Sr3Zr2RuO9 in P4/mmm
functional: DFT-HSE06
maximum local spin moment: 1.659 μ_B

hafnium molybdenum selenide (HfMoSe4) in No. 115
functional: DFT-PBE
calculated density: 7.349 g/cc
mean distance to the closest neighbouring atom: 2.683 Å
a-axis length: 4.537 Å
unit-cell parameter c: 6.481 Å
mean Mo-site bond distance (CN = 4): 2.658 Å

platinum dioxide, ultrathin sheet
functional: DFT-r2SCAN
in-plane ⟨Y_2D⟩: 141.7 N/m

zinc-blende indium antimonide
functional: DFT-PBEsol
B_0: 44 GPa
measured: bulk modulus 46.6 GPa (293 K)

SnW3S7Se in No. 156
functional: DFT (LDA)
remark: doubtful: it includes the strain energy of another functional's geometry
formation energy per atom: -0.69 eV atom⁻¹

magnesium zinc oxide (MgZn3O4) in No. 156, uniaxial [0001] strain of +2%, laterally clamped
functional: DFT-PBEsol
calculated lowest direct bandgap: 1.047 eV
measured: MgZn3O4 (alloy, P63mc): band gap 3.83 eV (film, optical absorption)

stannite-type ZnCu2GeTe4
functional: DFT-PBEsol
VRH shear modulus G: 23.98 GPa
polycrystalline Young's modulus (Hill): 62.98 GPa
C11: 77.14 GPa
C12: 44.96 GPa
C13: 46.15 GPa
C33: 75.92 GPa

potassium silver sulfide (K5AgS3) in No. 189, same cell size and shape as K5AgSe3
functional: r²SCAN+rVV10
remark: doubtful
directionally averaged hole effective mass (harmonic mean): 4.707 m_e

CaYAl8 in Cmmm
functional: DFT-PBE
a-axis length: 5.999 Å
b: 11.44 Å
unit-cell parameter c: 5.971 Å
calculated density: 2.794 g/cc
mean distance to the closest neighbouring atom: 2.717 Å
smallest first-neighbour distance of yttrium: 3.239 Å

tetragonal zirconia, -1% strain applied along the [001] axis
functional: rigid-ion Morse (force field)
remark: doubtful
V/N: 10.9 A^3/atom
measured: unstrained ZrO2 (P42/nmc): volume 11.16 Å³/atom (diffraction)

Mn-Li-Sn compound MnLi2Sn in No. 225
functional: LAK
remark: doubtful: it includes the strain energy of another functional's geometry
formation energy per atom: -0.17 eV atom⁻¹

barium iron niobate in No. 123
functional: DFT-PBEsol
remark: not the ground state
frequency of the lowest Γ-point optical mode (negative values denote imaginary frequencies): 100.5 cm^-1

PbSb2O6-type SrSb2O6 in P-31m, -2% uniaxial strain along [0001]
functional: PET-OMat-S (machine-learned potential)
V/N: 14.9 A^3/atom
measured: unstrained SrSb2O6 (P-31m): volume 14.35 Å³/atom (294 K, diffraction)

half-Heusler MgCuBi in F-43m, +0.75% biaxial strain in the (110) plane
functional: DFT-PBEsol
electronic density of states near the Fermi level (within about 0.2 eV): 0.199 states/eV per atom
average Fermi velocity: 7.645 10⁵ m/s
elastic strain energy: 0.808 meV/atom
average in-plane stress (σ_xx + σ_yy)/2 (tensile > 0): 0.829 GPa

Hf-Nb compound Hf5Nb3 in No. 6, at 15 gigapascals
functional: WC
electronic density of states near the Fermi level (within about 0.2 eV): 1.033 states/eV per atom

magnesium zinc oxide (Mg2ZnO3) in No. 71, -2.4% biaxial strain in (010), no Poisson relaxation
functional: DFT-r2SCAN
calculated lowest direct bandgap: 4.680 eV

SiGe in No. 166
functional: DFT-PBE
calculated lowest direct bandgap: 0.940 eV

potassium vanadium nickel oxide (K6V6NiO14) in No. 148
functional: DFT-r2SCAN
calculated k-mesh bandgap (can be wider than the actual bandgap, values under 0.1 eV given as 0): 0.15 eV

alpha-lithium aluminate
functional: PBE0@PBE
calculated lowest direct bandgap: 9.145 eV

GaAl2P3 in P3m1
functional: PBE+D3(BJ)
m_e*: 0.34 m_e

tetrataenite (FeNi), under biaxial strain of +2% in the (001) plane
functional: DFT-PBEsol
lattice strain Δd/d_0 of the (001) planes: -1.990 %

zinc metastannate in No. 155
functional: DFT-HSE06
calculated lowest direct bandgap: 2.753 eV
measured: ZnSnO3 (R-3): optical gap 3.7 eV (at an unstated temperature, by optical absorption)

indium gallium aluminum oxide (InGaAl2O6) in No. 146
functional: MACE-MPA-0 (machine-learned potential)
C44: 82.22 GPa
ν (Hill average): 0.291
longitudinal wave velocity of the polycrystalline aggregate: 7.629 km/s
isotropic aggregate V_S: 4.142 km/s
θ_D from the mean sound velocity: 637.6 K

C15 Pt2Na in No. 227
functional: DFT-PBE
longitudinal wave velocity of the polycrystalline aggregate: 4.122 km/s
isotropic aggregate V_S: 2.316 km/s
θ_D from the mean sound velocity: 292.1 K